* 1T-tin diselenide: MACE-MPA-0+D3(BJ) (machine-learned potential) volume per atom 25.8 A^3/atom [lab value: volume = 25.73 Å³/atom (diffraction)]
* vanadium dioxide(R): PET-OMat-S (machine-learned potential) (remark: doubtful: it relaxed to a cell whose proportions differ from the given one's by over 8%) volume per atom 10.3 A^3/atom [lab value: volume = 9.77 Å³/atom (diffraction)]
* RuFe2Ni intermetallic (P4/mmm, tetragonal): PET-OMat-S (machine-learned potential) volume per atom 12.4 A^3/atom
* rock-salt lithium chloride: r2SCAN volume per atom 16.8 A^3/atom [lab value: volume = 17.00 Å³/atom (diffraction)]
* ZrSeTe (P3m1, trigonal): r2SCAN+D3(BJ) volume per atom 28.3 A^3/atom
* MgSc2V2Cd intermetallic (Cmmm, orthorhombic): PET-OMat-S (machine-learned potential) volume per atom 19.8 A^3/atom
* lead titanium tin oxide Pb2TiSnO6 (Fm-3m, cubic): PBE+U volume per atom 13.3 A^3/atom
* NaZnF3 (Pm-3m): SevenNet-l3i5 (machine-learned potential) volume per atom 13.3 A^3/atom [lab value: NaZnF3 (Pnma): volume = 11.72 Å³/atom (293 K, diffraction)]
* In2GeSiO7 (Cm, monoclinic): SevenNet-0+D3(BJ) (machine-learned potential) volume per atom 12.7 A^3/atom
* lead hafnium titanium oxide Pb2HfTiO6 (P4/mmm, tetragonal): PBEsol volume per atom 13.0 A^3/atom
* cadmium mercury zinc telluride CdHgZnTe3 (P3m1, trigonal): PBEsol volume per atom 32.0 A^3/atom
* KPb2 intermetallic (Fd-3m, cubic): r2SCAN (remark: doubtful: the k-mesh, or the interpolation on it, may be too coarse) volume per atom 34.9 A^3/atom [lab value: KPb2 (P63/mmc): volume = 34.44 Å³/atom (diffraction)]